Computed values

GW (G0W0 from r2SCAN) predicts that KCrC₄H₄O₁₀ [C2/m] has a theoretical max. energy gap near EF of 6.003 eV and a theoretical energy gap between occupied and unoccupied states of 6.003 eV.
HSE06 gives the C3 Fe1 La3 (100) surface [Cmcm] (8.6 Å thick film) a total magnetic moment per atom of 0.36 μB/atom.
HSE06 gives neutral Zn_Mg (next to 3 Mg, 1 Sn and 12 Zn) in Mg3 Sn1 Zn8 [P3m1] (36 atoms per supercell) an electronic DOS in a window of about ±0.4 eV centered on the Fermi energy of 0.242 states/eV per atom.
Experimentally, Bi2O2Se (I4/mmm) has an ionisation energy of 5.1 eV (n-type, valence band level). HSE06 predicts that the (100) surface of Bi2O2Se [C2/c] (4.1 Å film) has a valence band maximum below the vacuum level of 5.11 eV.
r²SCAN gives neutral V_Sn (next to 4 Ge) in Ge3 Sn1 [C2/m] (32 atoms per supercell) a theoretical energy gap between occupied and unoccupied states of 0.000 eV.
BEEF-vdW predicts that Ba6 Ni1 Pt1 [P3̄1c] has an electronic DOS in a window of about ±0.4 eV centered on the Fermi energy of 0.876 states/eV per atom.
HSE06 gives the Fe4 Mn1 Ni5 (101) surface [P4/m] (8.9 Å thick film) an electronic DOS in a window of about ±0.2 eV centered on the Fermi energy of 0.228 states/eV per atom, a spin polarization near the Fermi level of -3.75 % and a max. atomic spin moment ms of 4.010 Bohr magnetons.
r²SCAN predicts that Ge1 In2 Te6 [C2/c] has a theoretical bandgap of 0.99 eV.
PET-OMAD-S (machine-learned potential) gives neutral V_Sc in Ge6 Os7 Sc4 [Im3̄m] (34-atom cell, μi = μi(pure element)) an E_f of 4.24 eV.
WC predicts that the (001) surface of TmSb [Fm-3m] (12.2 Å film) (remark: doubtful) has a WF of 4.45 eV.
PBEsol predicts that neutral V_Ba in Ba2 Fe1 La1 O6 [Fm3̄m] (30-atom cell, μi = μi(pure element)) (remark: not the ground state) has an E_f of 8.15 eV.
HSE06+D3 predicts that YHBrI [P-3m1] (remark: doubtful: differences from other cells or methods may come from unequal k-meshes, smearings or other settings) has a harmonic average of the effective mass of holes over crystal directions of 0.955 m_0.
HSEsol gives Ag1 Al1 Mg3 Pt1 Y3 [P6̄] an electronic DOS in a window of about ±0.4 eV centered on the Fermi energy of 0.495 states/eV per atom.
SevenNet-0 (machine-learned potential) predicts that Cu1 Ga1 Y2 [Fm3̄m] has a bulk modulus B of 65 GPa.
rVV10 gives Cl substituting for S (site 7 of 10) in Ta3NbMoS10 [Cm] (1 in 30) (remark: doubtful: the average over energy may be far from the value at the Fermi level itself, and can even change the other way) an electronic DOS in a window of about ±0.4 eV centered on the Fermi energy of 0.540 states/eV per atom.
MACE-MPA-0 (machine-learned potential) gives CoAg3TiAl3 [P2] a formation energy from the elements of -0.03 eV atom⁻¹.
r²SCAN predicts that the Mg2 S1 Te1 (112̄0) surface [R3m] (12.8 Å thick film) has a theoretical direct gap Eg,dir of 2.748 eV.
PBEsol gives the Co1 Fe2 Pt3 (001) surface [P2/m] (13.0 Å thick film) an electronic DOS in a window of about ±0.2 eV centered on the Fermi energy of 0.908 states/eV per atom, a spin polarization near the Fermi level of -54.62 % and a max. atomic spin moment ms of 3.063 Bohr magnetons.
r2SCAN+D3(BJ) predicts that neutral V_Se (site 1 of 4) in Pt2 S2 Se4 Sn1 [Cm] (36 atoms per supercell) has a theoretical max. energy gap near EF of 0.574 eV and a theoretical energy gap between occupied and unoccupied states of 0.265 eV.
HSE06 predicts that the Al1 As1 Cd1 Se1 (112̄0) surface [R3m] (6.2 Å thick film) has an electron affinity χ of 4.08 eV.
MS1 predicts that SrCaAg2As2 [P-3m1] has a theoretical bandgap of 0.00 eV.
r²SCAN gives Ba1 Ge1 Si1 [P2₁3] an energy relative to the composition-weighted average of BaSi₂ and BaGe₂ in their P4332 forms of 11.34 meV/atom.
In the lab, Mo3 O8 Zn2 (P63mc) shows a band gap of 1.55 eV (single crystal, photoelectrochemical photocurrent spectrum). DD-r2SCANH gives Mo3 O8 Zn2 [P6₃mc] (remark: doubtful: this method may have relaxed the cell to another structure than the given one) a theoretical max. energy gap near EF of 1.730 eV and a theoretical energy gap between occupied and unoccupied states of 1.730 eV.
HSE06 predicts that Sn_In in Ga1 In1 Li2 S4 [I4̄] (sublattice concentration 1/4) (remark: doubtful: it includes the strain energy of another functional's geometry) has a substitution energy E_sub of 1.83 eV.